First-principles data

When O13 Sb2 Se4 (Pc) is calculated with r²SCAN, the G-modulus is 27.3 GPa, the Young's modulus is 68.6 GPa, the lateral contraction ratio ν is 0.26, the density is 4.77 g/cm3, the hydrostatic bulk modulus is 41.5 GPa and the universal elastic anisotropy (AU) is 3.9.
We ran r²SCAN on Co1 Gd1 Si1 (P4/nmm) and found that its G-modulus is 64.3 GPa, its Young's modulus is 156 GPa, its lateral contraction ratio ν is 0.22, its density is 7.71 g/cm3, its hydrostatic bulk modulus is 90.2 GPa and its universal elastic anisotropy (AU) is 1.2.
When Al7Se10 (R32) is calculated with r2SCAN+rVV10, the G-modulus is 20.5 GPa, the Young's modulus is 49.4 GPa, the lateral contraction ratio ν is 0.20, the density is 3.78 g/cm3, the hydrostatic bulk modulus is 27.1 GPa and the universal elastic anisotropy (AU) is 0.15.
We ran r²SCAN on calcium hexaborate (CaB6O10) (P21/c) and found that its G-modulus is 39.9 GPa, its Young's modulus is 101 GPa, its lateral contraction ratio ν is 0.26, its density is 2.54 g/cm3, its hydrostatic bulk modulus is 69.2 GPa and its universal elastic anisotropy (AU) is 1.1. As measured, it has a density of 2.546 g/cm³ (single crystal, X-ray density, X-ray diffraction).
We ran r²SCAN on In2 Pd2 Ti1 (Pmmn) and found that its G-modulus is 38.5 GPa, its Young's modulus is 104 GPa, its lateral contraction ratio ν is 0.35, its density is 8.55 g/cm3, its hydrostatic bulk modulus is 117 GPa and its universal elastic anisotropy (AU) is 0.33.
When La1 Sn1 Te3 (C2/m) is calculated with r2SCAN+rVV10, the G-modulus is 9.6 GPa, the Young's modulus is 26.4 GPa, the lateral contraction ratio ν is 0.37, the density is 5.99 g/cm3, the hydrostatic bulk modulus is 33.7 GPa and the universal elastic anisotropy (AU) is 8.4.
We ran r²SCAN on Heusler LiAg2Sn (Fm-3m) and found that its G-modulus is 18.8 GPa, its Young's modulus is 51.6 GPa, its lateral contraction ratio ν is 0.38, its density is 7.82 g/cm3, its hydrostatic bulk modulus is 69.2 GPa and its universal elastic anisotropy (AU) is 8.4.
We ran r²SCAN on Ba2 N5 Nb1 W1 (Cmc21) and found that its G-modulus is 36.4 GPa, its Young's modulus is 96.2 GPa, its lateral contraction ratio ν is 0.32, its density is 6.81 g/cm3, its hydrostatic bulk modulus is 88.0 GPa and its universal elastic anisotropy (AU) is 2.0.
We ran r²SCAN on Fe3 Mn1 Zr2 (P63/mmc) and found that its G-modulus is 78.7 GPa, its Young's modulus is 196 GPa, its lateral contraction ratio ν is 0.25, its density is 7.34 g/cm3, its hydrostatic bulk modulus is 128 GPa and its universal elastic anisotropy (AU) is 0.10.
When Ca3AuSn2 (P4/mmm) is calculated with r²SCAN, the G-modulus is 25.7 GPa, the Young's modulus is 65.3 GPa, the lateral contraction ratio ν is 0.27, the density is 5.80 g/cm3, the hydrostatic bulk modulus is 46.9 GPa and the universal elastic anisotropy (AU) is 0.10.
When Au2 Pd1 Zn5 (I4/mmm) is calculated with r²SCAN, the G-modulus is 30.0 GPa, the Young's modulus is 83.6 GPa, the lateral contraction ratio ν is 0.39, the density is 11.6 g/cm3, the hydrostatic bulk modulus is 131 GPa and the universal elastic anisotropy (AU) is 8.8.
We ran r²SCAN on cobalt(II) iodate (Co(IO3)2) (P21) and found that its G-modulus is 21.5 GPa, its Young's modulus is 54.1 GPa, its lateral contraction ratio ν is 0.26, its density is 5.12 g/cm3, its hydrostatic bulk modulus is 27.9 GPa and its universal elastic anisotropy (AU) is 2.6. Experimentally, Co(IO3)2 (P21) has a bulk modulus of 29.8 GPa (powder, high-pressure X-ray diffraction). Experimentally, Co(IO3)2 (phase not stated) has a density of 5.01 g/cm³.
We ran r²SCAN on ZrFe4Si2 (Pnnm) and found that its G-modulus is 75.3 GPa, its Young's modulus is 193 GPa, its lateral contraction ratio ν is 0.28, its density is 6.55 g/cm3, its hydrostatic bulk modulus is 148 GPa and its universal elastic anisotropy (AU) is 0.99. Experimentally, ZrFe4Si2 (P42/mnm) has a density of 6.63 g/cm³.
When Ag1 O6 W1 Zn2 (C2/m) is calculated with r²SCAN, the G-modulus is 47.6 GPa, the Young's modulus is 127 GPa, the lateral contraction ratio ν is 0.33, the density is 7.09 g/cm3, the hydrostatic bulk modulus is 112 GPa and the universal elastic anisotropy (AU) is 2.1.
We ran r²SCAN on β1-NiZn (P4/mmm) and found that its G-modulus is 70.4 GPa, its Young's modulus is 186 GPa, its lateral contraction ratio ν is 0.32, its density is 8.91 g/cm3, its hydrostatic bulk modulus is 171 GPa and its universal elastic anisotropy (AU) is 2.6.
We ran r2SCAN+rVV10 on Ag2 Cd1 Ge1 Te4 (I-42m) and found that its G-modulus is 13.4 GPa, its Young's modulus is 36.6 GPa, its lateral contraction ratio ν is 0.37, its density is 5.98 g/cm3, its hydrostatic bulk modulus is 46.0 GPa and its universal elastic anisotropy (AU) is 0.85.
We ran r²SCAN on wurtzite-stannite Cu2HgSiSe4 and found that its G-modulus is 25.5 GPa, its Young's modulus is 67.8 GPa, its lateral contraction ratio ν is 0.33, its density is 6.19 g/cm3, its hydrostatic bulk modulus is 65.4 GPa and its universal elastic anisotropy (AU) is 0.28. Measurements on it find a density of 6.248 g/cm³ (wurtz-stannite, 300 K, X-ray).
We ran r²SCAN on Cu2 Pd3 V1 (P4/mmm) and found that its G-modulus is 59.6 GPa, its Young's modulus is 160 GPa, its lateral contraction ratio ν is 0.34, its density is 10.1 g/cm3, its hydrostatic bulk modulus is 170 GPa and its universal elastic anisotropy (AU) is 2.1.
When Cu1 Ge1 La1 (P63/mmc) is calculated with r²SCAN, the G-modulus is 48.7 GPa, the Young's modulus is 122 GPa, the lateral contraction ratio ν is 0.26, the density is 6.91 g/cm3, the hydrostatic bulk modulus is 82.0 GPa and the universal elastic anisotropy (AU) is 0.32.
We ran r²SCAN on La1 O9 Ta3 (C2/m) and found that its G-modulus is 92.7 GPa, its Young's modulus is 244 GPa, its lateral contraction ratio ν is 0.32, its density is 7.49 g/cm3, its hydrostatic bulk modulus is 221 GPa and its universal elastic anisotropy (AU) is 1.1.
When MnV(PO4)2 (P21/m) is calculated with r2SCAN+U, the G-modulus is 42.2 GPa, the Young's modulus is 99.8 GPa, the lateral contraction ratio ν is 0.18, the density is 3.46 g/cm3, the hydrostatic bulk modulus is 50.0 GPa and the universal elastic anisotropy (AU) is 0.72.
When Ir4 Mg1 Sc3 (R-3m) is calculated with r²SCAN, the G-modulus is 81.5 GPa, the Young's modulus is 211 GPa, the lateral contraction ratio ν is 0.30, the density is 12 g/cm3, the hydrostatic bulk modulus is 173 GPa and the universal elastic anisotropy (AU) is 0.06.
We ran r²SCAN on Ga1 Mg2 O6 Sb1 (R3) and found that its G-modulus is 96.8 GPa, its Young's modulus is 247 GPa, its lateral contraction ratio ν is 0.28, its density is 5.38 g/cm3, its hydrostatic bulk modulus is 184 GPa and its universal elastic anisotropy (AU) is 0.19.
We ran r²SCAN on In2 La5 Sn1 (I4/mcm) and found that its G-modulus is 20.8 GPa, its Young's modulus is 53.6 GPa, its lateral contraction ratio ν is 0.29, its density is 6.53 g/cm3, its hydrostatic bulk modulus is 39.7 GPa and its universal elastic anisotropy (AU) is 1.6.